At the DD-r²SCANH with spin-orbit coupling level, Ag2PbGeS4 [Ama2] shows a calculated band gap of 2.0 eV. When it is measured, the band gap is 1.68 eV (orthorhombic).
At the r²SCAN+rVV10 level, a (20-23)-oriented surface of RbTe2Y [P63/mmc] shows a surface energy σ of 0.5 J m-2.
According to r²SCAN+rVV10, the (40-1) surface of LaNi2In2 [C2/m] (no spin) has a surface energy σ of 1.2 J m-2.
According to DFT (r2SCAN), a (10-11)-oriented surface of As2CoNi [P-3m1] has an electron work function of 4.9 eV.
At the DFT (r2SCAN) level, sodium indium tungstate (NaInW2O8) [P2/c] shows a volume per atom of 12 A^3/atom. Experiment gives it a volume of 12.27 Å³/atom (diffraction).
At the RPBE level, a (110)-oriented surface of Ru3Si2W [P4/mmm] (slab: large) shows a *CO adsorption energy ΔE from RPBE of -1.496 eV.
At the RPBE level, the (001) surface of MgPt5P [P4/mmm] shows an Ead of N using RPBE of 1.17 eV.
At the learned potential, on a structure that it relaxed and DFT didn't level, the (110) surface of Zr2TcAl [Fm-3m] (slab: large) shows a hydrogen adsorption energy predicted by a machine-learning interatomic potential on a structure optimised by the potential rather than by DFT of -1.165 eV.
According to DFT (r2SCAN), a (010)-oriented surface of AlNb [Cmmm] has a surface energy σ of 1.9 J m-2.
According to DFT (r2SCAN), CaNiSi2 [Cmcm] has a magnetization M of 0.0 μB/atom.
According to hybrid DFT (HSE06), NaLiGa2Si4O12 [C2] has a calculated band gap of 6.5 eV.
At the DFT (r2SCAN) level, CdMg2S5Zn2 [Cm] shows a formation energy of -1.2 eV/atom.
According to r²SCAN+rVV10, O6Sn3W [C2/c] has a crystallographic density Dx of 6.50 g/cm^3, an E_hull (compound itself excluded from the hull) of 35 meV per atom and a cohesive energy (E_coh) of 5.39 eV/atom.
At the DFT (r2SCAN) level, Cu2Ga2Te3Se [C2] shows a B0 of 58 GPa.
At the the study of adsorption in the RPA (on RPBE's orbitals and structures) level, a (311)-oriented surface of MoRu2 [Cmcm] (sites: 2) shows a RPA energy of atop CO relative to its most stable non-atop site of 0.42 eV.
According to r²SCAN+rVV10, Cu2CdGeTe2Se2 [Fmm2] has a calculated band gap of 0.0 eV.